Ta2Nb2AsP3 [C2], Sn substituting for As, 1 in 4
functional: DFT-PBE
remark: doubtful: it includes the strain energy of another functional's geometry
substitution energy: 3.1 eV

Ce1 Pt2 Si2 [P4/nmm]
functional: DFT-PBEsol
formation energy from the elements: -1.1 eV per atom

Se4 Sn1 Ta1 [P2/m], sheet, 2 layers
functional: DFT (LDA)
work function Φ: 5.7 eV

Ag1 Co1 [P4/mmm]
functional: DFT-PBEsol
atomic volume: 14 Å^3/atom

ordered W0.5Mo0.5Si2 [P2], substitutional Nb on the W site (Nb_W) (site 2 of 2), 1 in 6
functional: DFT-PBEsol
theoretical ε(lowest unoccupied) − ε(highest occupied): 0.000 eV

In2 Mo1 O6(0 0 1) slab [P42/mnm], 4.8 Å film
functional: DFT (r2SCAN)
ionisation energy: 5.4 eV

Hf1 O4 V1 [Pmc21]
functional: MACE-MPA-0 (machine-learned potential)
bulk modulus B_0: 112 GPa

V [Im-3m]
functional: DFT-PBE
atomic volume: 14 Å^3/atom
measured: volume = 13.86 Å³/atom (diffraction)

Hf1 Sb2 Zn1(11-20) slab [R3m], 6.8 Å film
functional: PET-OMat-S (machine-learned potential)
surface energy σ: 0.4 J m⁻²

WHfTi2O8 [P2]
functional: DFT-PBEsol
formation energy from the elements: -2.9 eV per atom

Ir1 Ru5 [P-6m2], substitutional Ag on the Ru site (Ag_Ru) (site 2 of 3), 5% Ag
functional: DFT-PBEsol
length of lattice vector a: 2.702 Å
c: 12.87 Å
average distance from the impurity site to the 12 nearest atoms: 2.699 Å
relative variation of the volume per atom: 0.858 %

Al1 B2 N3(1 0 0) slab [I-4m2], 8.2 Å film
functional: PBE0@PBE
theoretical band gap: 3.6 eV